First-principles data

We ran r2SCAN meta-GGA on ZrNbGa4 in Cmcm and found that its K_0 is 123 GPa.
We ran HSEsol on Li6TlSn8Br24 in P-1 and found that its computed band gap is 2.29 eV.
When Cu1 P1 in Pbca, orthorhombic is calculated with r2SCAN meta-GGA, the net spin moment is 0.00 μB/atom.
We ran r2SCAN meta-GGA on Mg1 Si1 Sr1 in P4/nmm, tetragonal and found that its modulus of elasticity in shear is 34 GPa and its Young's modulus (Y) is 82 GPa.
When β-V₂O₅ is calculated with r²SCAN+U+rVV10, the pressure derivative of the average refractive index (dn/dP) is 28.24 10⁻³ per GPa, the maximum stress-optic constant C is 16.04 per TPa, the max. AOFM for longitudinal acoustic waves is 64.05 10⁻¹⁵ s³/kg and the max. Brillouin FOM (n⁷p²/ρv) is 1078.9 10⁻⁹ m² s/kg.
When Se2 Si1 Ti2 in P3̄m1, trigonal is calculated with r2SCAN meta-GGA, the modulus of elasticity in shear is 13 GPa and the Young's modulus (Y) is 34 GPa.
We ran r2SCAN meta-GGA on ZnH4As2O8 in Fdd2 and found that its average volume per atom is 12.3 Å^3/atom.
When a (101) slab of Ni1 Pt1 Si1 in Pnma, orthorhombic (no spin) is calculated with r2SCAN meta-GGA, the WF is 5.12 eV.
We ran r²SCAN+rVV10 on RbHfON in P4/nmm and found that its mass density is 6.84 g/cc and its atomization energy per atom is 6.02 eV atom⁻¹.
We ran r²SCAN+rVV10 on Ag1 S3 Ta1 in Cmcm, orthorhombic and found that its mass density is 6.97 g/cc, its formation energy with respect to competing phases is -29 meV/atom, its atomization energy per atom is 4.96 eV atom⁻¹ and its electronic DOS g(E_F) is 0.02 per eV per atom. As measured, Ag1 S3 Ta1 (phase not stated) has a density of 6.82 g/cm³ (orthorhombic, layered).
We ran HSE06 hybrid DFT on Tl2ZnO4 in Fd-3m and found that its net spin moment is 0.00 μB/atom.
We ran r2SCAN meta-GGA on Mg11 O21 V10 in P3̄m1, trigonal and found that its average volume per atom is 9.6 Å^3/atom.
We ran HSE06 hybrid DFT on calcite-type InBO₃ (carriers: electrons) (remark: or more) and found that its minimum vertical separation between the two lowest conduction bands near the CBM (HSE06) is 3 eV.
When Li8Sr8Mg2Ga8Al13SiN31 in P1 is calculated with HSE06 hybrid DFT, the computed band gap is 3.28 eV.
We ran r2SCAN meta-GGA on N2 O1 Sr4 in P2/m, monoclinic and found that its mass density is 4.30 g/cc, its formation energy with respect to competing phases is 115 meV/atom, its atomization energy per atom is 4.02 eV atom⁻¹ and its electronic DOS g(E_F) is 0.25 per eV per atom.
When a (111) slab of Au3 Cu1 in I4̄3m, cubic is calculated with the study of adsorption in HSE06 (starting from r²SCAN's structures), the DFT-HSE06 adsorption energy of atomic oxygen is 1.28 eV, the OH adsorption energy (HSE06) is -0.14 eV and the difference in adsorption energy (O minus OH) at the HSE06 level is 1.42 eV.
When Al18 O32 Zn5 in R3m, rhombohedral is calculated with HSE06 hybrid DFT, the average volume per atom is 9.3 Å^3/atom.
When Ni2 Pt3 in I4/mmm, tetragonal is calculated with r2SCAN meta-GGA, the modulus of elasticity in shear is 99 GPa and the Young's modulus (Y) is 261 GPa.
When Ag1 In1 Mg1 Se3 in Cm, monoclinic is calculated with HSE06 with spin-orbit coupling where it matters, averaged at 300 K, over all directions, the average hole effective mass (HSE06) is 0.73 m_0.
We ran HSE06 hybrid DFT on Be1 Ga1 O4 V1 in Pnma, orthorhombic and found that its computed smallest direct gap is 2.75 eV.
We ran r2SCAN meta-GGA on a (100) slab of antiperovskite Sr₃GeO in Pnma, orthorhombic and found that its VBM depth below vacuum is 1.88 eV.
We ran r²SCAN+rVV10 on O4 Ti1 Zr1 in P2/c, monoclinic and found that its modulus of elasticity in shear is 46 GPa and its Young's modulus (Y) is 129 GPa. In experiments on O4 Ti1 Zr1 (alloy, Pbcn), the Young's modulus is 161 GPa (impulse excitation on ceramics of several porosities).
When a (010) slab of Be1 Br6 Pt1 in P1, triclinic is calculated with r2SCAN meta-GGA, the surface formation energy is 0.05 J/m^2.
We ran DFT (PBEsol) on a (101̄1) slab of Be1 Ni2 V1 in P6₃/mmc, hexagonal (no spin) and found that its surface formation energy is 2.72 J/m^2.
We ran r2SCAN meta-GGA on Mg26 O25 in P4/mmm, tetragonal and found that its elongation of the equilibrium crystal shape is 1, its Wulff shape flatness is 2.05, its percentage of total facet area from the dominant form in the equilibrium morphology is 51 %, its average surface energy of the equilibrium crystal shape is 0.78 J/m^2, its formation energy of a 5 nm nanoparticle is -2.819 eV atom⁻¹ and its sphericity Ψ of the equilibrium particle shape is 0.76.
When Ba1 Pt4 Y1 in R3̄m, rhombohedral is calculated with r2SCAN meta-GGA, the enthalpy of formation is -1.01 eV atom⁻¹.
We ran r2SCAN meta-GGA on Fe1 Ni3 in Cmmm, orthorhombic and found that its average volume per atom is 10.9 Å^3/atom. When Fe1 Ni3 (Pm-3m) is measured, the volume is 11.14 Å³/atom (diffraction).
We ran r2SCAN meta-GGA on Ca2 Ni2 O5 in Pbam, orthorhombic and found that its modulus of elasticity in shear is 63 GPa and its Young's modulus (Y) is 164 GPa.
We ran r2SCAN meta-GGA on a (011̄2) slab of Al4 Au3 Pt3 Zn2 in P3̄m1, trigonal and found that its surface formation energy is 1.02 J/m^2.
When CdI2-type PdTe₂ (scheme: MBD-FI, parts: layers) is calculated with HSE06+MBD-FI (on r²SCAN+rVV10's structures), the interlayer binding energy (HSE06+MBD-FI) is 46.7 meV Å⁻².
When Ca2 O7 Ta2 in P2₁, monoclinic is calculated with r2SCAN meta-GGA, the mass density is 6.55 g/cc, the formation energy with respect to competing phases is -9 meV/atom and the atomization energy per atom is 6.96 eV atom⁻¹.
When a (130) slab of N5 Ta1 Y4 in I4, tetragonal is calculated with r2SCAN meta-GGA, the WF is 1.67 eV.